Task: estimate the DFT-LDA result for Sr2Ni4Si3 [I-4m2] (remark: doubtful).
Answer: density of states within about 0.2 eV of the Fermi level 0.851 states/eV per atom

Task: estimate the MVS result for Ca2Sr2SiGe [Imma] (-1.5% biaxial strain in the (001) plane).
Answer: mean electron mass 0.44 electron masses

Q: What does vdW-DF2 give for Sn2Pd3Ni3 [P21/m] (+1.5% shear strain between [001] and [010])?
A: The density of states within about 0.4 eV of the Fermi level is 0.671 states/eV per atom.

Task: estimate the r2SCAN meta-GGA result for IrLaMgGe2 [I-4m2] (+1.2% uniaxial strain along [001]).
Answer: volume 20 Å³ per atom

Task: estimate the r2SCAN meta-GGA result for ordered Hf0.5Zr0.5Ga [C2].
Answer: volume 19 Å³ per atom

Task: estimate the r2SCAN meta-GGA result for Al2Co [I4/mmm] (remark: doubtful: a missing or small moment may come from starting with too little spin, or none).
Answer: density 4.986 g/cm³, mean distance to the nearest neighbour 2.480 Å, lattice constant a 3.009 Å, lattice constant c 8.308 Å and mean distance from the Co site to its 14 nearest neighbours 2.688 Å

Q: What does DFT (PBEsol) give for YRu2Li3 [P6/mmm]?
A: The density of states within about 0.2 eV of the Fermi level is 0.798 states/eV per atom, the spin polarisation near the Fermi level is -9.66 %, the shear modulus (Hill average) is 20.40 GPa, the Young's modulus (Hill average) is 56.17 GPa, the elastic constant C11 is 125.7 GPa and the elastic constant C12 is 110.7 GPa.

Q: What does r2SCAN meta-GGA give for FeLiBr2I2 [C2] (-0.75% biaxial strain in the (001) plane)?
A: The largest spin moment on one atom is 3.800 μB, the energy relative to the unstrained cell is 0.203 meV/atom and the mean in-plane stress, positive in tension is -0.122 GPa.

Task: estimate the SG4 result for LaBi2 [Cmcm].
Answer: density of states within about 0.2 eV of the Fermi level 0.529 states/eV per atom

Task: estimate the r2SCAN meta-GGA result for orthorhombic-I ZrO2 (+3% shear strain between [010] and [001]).
Answer: calculated band gap 4.3 eV
In the lab, unstrained ZrO2 (phase not stated) shows a band gap of 5.6 eV (nominal reported gap).

Task: estimate the r2SCAN+SOC result for RhVTi [P2/c].
Answer: density of states within about 0.4 eV of the Fermi level 0.970 states/eV per atom

Task: estimate the r2SCAN-L result for alpha-cristobalite GeO2.
Answer: volume 14 Å³ per atom
Measurements on GeO2 (P42/mnm) find a volume of 9.22 Å³/atom (diffraction).

Q: What does DFT-LDA give for GeSc2S4 [Fmmm]?
A: The calculated band gap is 0.0 eV.

Q: What does BLYP give for Mn2V [Fd-3m]?
A: The volume is 12 Å³ per atom.

Q: What does DFT-LDA give for Au4Ti [I4/m]?
A: The density of states within about 0.2 eV of the Fermi level is 0.721 states/eV per atom.

Task: estimate the r2SCAN meta-GGA result for D019 Ir3Mo (-1.5% biaxial strain in the (0001) plane, other dimensions held).
Answer: mean distance to the nearest neighbour 2.699 Å, shortest distance from Mo to its first shell of neighbours 2.701 Å and longest distance from Mo to its first shell of neighbours 2.715 Å